First-principles data

CaN6 in P21/m, no. 11
functional: PBEsol+D3
remark: doubtful
direction-averaged hole mass mh (harmonic mean): 7.369 m_0

ordered In0.8Ga0.2N in I4/m, no. 87, uniaxial [100] strain of +0.8%
functional: DFT-r2SCAN
volume: 12.1 Å3/atom

Co3CuSe4S4 in C2/m, no. 12
functional: r²SCAN+rVV10
volume: 16.7 Å3/atom

InGa4AlP6 in Pmm2, no. 25, +3% strain along [001], no Poisson relaxation
functional: DFT-r2SCAN
calculated VBM–CBM gap: 1.76 eV

Au2AgCu2Zn2 in C2/m, no. 12
functional: DFT-r2SCAN
crystal density: 12.30 g/cc
average nearest-neighbor distance ⟨dNN⟩: 2.592 Å
unit-cell parameter a: 9.275 Å
unit cell dimension b: 3.031 Å
lattice parameter c: 7.307 Å
conventional unit-cell parameter β: 92.95 °

CaSc2O4 in Fd-3m, no. 227
functional: MACE-MPA-0+D3(BJ) (machine-learned potential)
longitudinal wave velocity of the polycrystalline aggregate: 7.394 km/s
isotropic aggregate VS: 3.555 km/s
Debye temperature from elastic constants: 501.5 K

chalcopyrite MgSiAs2
functional: optB86b-vdW
50th-percentile optical transition energy: 3.872 eV

Ga2STe2 in Imm2, no. 44, -1.5% isotropic strain within the (100) plane
functional: TASK
electron effective mass: 0.32 m_0

MnCo2Tl3 in P4/mmm, no. 123
functional: HISS
electronic DOS in a window of about ±0.2 eV centered on the Fermi energy: 0.286 states/eV per atom
spin polarization near the Fermi level: 11.89 %
largest on-site spin moment: 4.772 μB

CaFeOTe in P21/m, no. 11, +2% isotropic strain within the (001) plane
functional: PET-OMat-S (machine-learned potential)
volume: 22.1 Å3/atom

C6H6S6 in P21/c, no. 14, at a pressure of 4.5 GPa
functional: HSE06+D3
longest C–X distance (X = first-shell neighbor): 1.093 Å
volumetric change: -19.72 %

V5Ge in Cmmm
functional: PET-OMat-S (machine-learned potential)
polycrystalline shear modulus in the Voigt-Reuss-Hill approximation: 57.06 GPa
VRH Young's modulus: 154.5 GPa
polycrystalline Poisson's ratio ν (Hill average): 0.354
longitudinal wave velocity of the polycrystalline aggregate: 6.147 km/s
isotropic aggregate VS: 2.921 km/s
Debye temperature from elastic constants: 410.4 K

MgZn3Se4 in P-4m2
functional: DFT-r2SCAN
lowest zone-centre optic mode frequency (negative when imaginary): 55.59 cm-1

Mo4SnSTe9 in Cm, no. 8
functional: r²SCAN+rVV10
volume: 27.0 Å3/atom

Be2GeSiBi4 in I-4, no. 82
functional: DFT-HSE06
remark: doubtful
calculated VBM–CBM gap: 0.22 eV

C20H12N4S4 in C2/c, no. 15, at a pressure of 3 GPa
functional: rVV10
volume: 9.6 Å3/atom
experimental value: C20H12N4S4 (C2/c) at ambient pressure: volume 11.37 Å³/atom (293 K, diffraction)

WCrOs in Imma, no. 74
functional: MS-B86bl
E_f: 0.13 eV atom⁻¹

CoNiV2Sb4 in P-3m1, no. 164
functional: PET-OMAD-S (machine-learned potential)
volume: 17.7 Å3/atom

CaLiP in P63/mmc, no. 194
functional: DFT-HSE06
remark: doubtful: it includes the strain energy of another functional's geometry
E_f: -1.10 eV atom⁻¹

In8Pb2AsP3 in Pm, no. 6
functional: r²SCAN+rVV10
E_f: -0.12 eV atom⁻¹

Pt3PdCo4 in P4mm, no. 99
functional: PET-OMat-S (machine-learned potential)
compression modulus: 174 GPa

ilmenite-type ZnSnO3 in R-3, no. 148, at a pressure of 10 GPa
functional: SCAN0
calculated VBM–CBM gap: 4.75 eV
experimental value: ZnSnO3 (R-3) at ambient pressure: optical gap 3.7 eV (at an unstated temperature, by optical absorption)

LaGaN2 in P3121, no. 152, uniaxial [0001] strain of -2.4%
functional: DFT-PBEsol
electron effective mass: 1.10 m_0

MgIn2S4 in R-3m, no. 166
functional: HSE06+D3
crystal density: 3.793 g/cc
average nearest-neighbor distance ⟨dNN⟩: 2.440 Å
unit-cell parameter a: 3.892 Å
lattice parameter c: 38.26 Å
average nearest-neighbor distance at the 4-coordinate In site: 2.472 Å
experimental value: MgIn2S4 (spinel, Fd-3m): density 4.132 g/cm³ (X-ray density)